{"formula": "MgMo3S4", "sg": "#2", "xc": "r²SCAN", "density [g/cm³]": 5.16, "energy above competing phases [meV/atom]": -16, "cohesive energy [eV/atom]": 4.79}
{"formula": "NaCr2O4", "sg": "#63", "xc": "GGA-PBEsol", "width W of the frontier d bands [eV]": 2.25, "strongest hopping in the frontier d bands [eV]": 0.391, "spread of the frontier d orbitals' levels [eV]": 0.29}
{"formula": "NaAlI4", "sg": "#62", "xc": "r2SCAN+rVV10", "density [g/cm³]": 3.90, "cohesive energy [eV/atom]": 2.79}
{"formula": "Sr2NI", "sg": "#166", "xc": "r²SCAN", "net moment [μB/atom]": 0.00}
{"formula": "MgTiNi2H6", "sg": "#38", "xc": "r²SCAN", "remark": "the magnetic order is undecided", "net moment [μB/atom]": 0.07}
{"formula": "Ca3FeRhO6", "sg": "#167", "xc": "r2SCAN+U", "energy of formation [eV/atom]": -2.45}
{"formula": "Tl2Ag2HfSe4", "sg": "#12", "xc": "r2SCAN+rVV10", "energy of formation [eV/atom]": -0.71}
{"formula": "zeta-V2O5", "sg": "C2/m", "lab value": "V2O5 (Pmmn): volume 12.65 Å³/atom (diffraction)", "xc": "r2SCAN+U", "volume [Å³/atom]": 12.5}
{"formula": "Li5CuAs2", "sg": "#59", "xc": "GLLB-SC", "calculated band gap in GLLB-SC [eV]": 0.54}
{"formula": "Ca2Pd2Ge", "sg": "#43", "xc": "r²SCAN", "volume [Å³/atom]": 21.4}
{"formula": "BeWO4", "sg": "#152", "xc": "r²SCAN", "volume [Å³/atom]": 14.6}
{"formula": "MoI2Cl", "sg": "#63", "xc": "r2SCAN+rVV10", "net moment [μB/atom]": 0.00}
{"formula": "Gd2CuMnO6", "sg": "#14", "xc": "r²SCAN", "energy of formation [eV/atom]": -2.68}
{"formula": "Au5In", "sg": "R32", "xc": "r²SCAN", "energy of formation [eV/atom]": -0.10}
{"formula": "NaZnP", "sg": "#187", "xc": "HSE", "volume [Å³/atom]": 21.1}
{"formula": "BeTiN2", "sg": "C2/m", "xc": "r2SCANh", "calculated least direct gap [eV]": 1.45, "density [g/cm³]": 4.03}
{"formula": "Cs3Pd3S4", "sg": "#65", "xc": "r²SCAN", "net moment [μB/atom]": 0.00}
{"formula": "K2PtCr9S16", "sg": "#2", "xc": "r²SCAN", "energy of formation [eV/atom]": -1.06}
{"formula": "BaGa2Se4", "sg": "#82", "xc": "r2SCAN+rVV10", "volume [Å³/atom]": 29.4}
{"formula": "ZnBeS2", "sg": "#26", "xc": "GGA-PBE", "energy of formation [eV/atom]": -0.92}
{"formula": "NiAs-type RhTe", "xc": "r²SCAN", "bulk modulus [GPa]": 135}
{"formula": "Lu3BBi", "sg": "#221", "xc": "r²SCAN", "density [g/cm³]": 10.58, "cohesive energy [eV/atom]": 4.84, "states at Fermi level [per eV per atom]": 0.47}
{"formula": "K2PdP2", "sg": "Cmcm", "xc": "HSEsol", "net moment [μB/atom]": 0.00}
{"formula": "TlMgF3 fluoroperovskite", "xc": "r²SCAN", "calculated least direct gap [eV]": 4.70}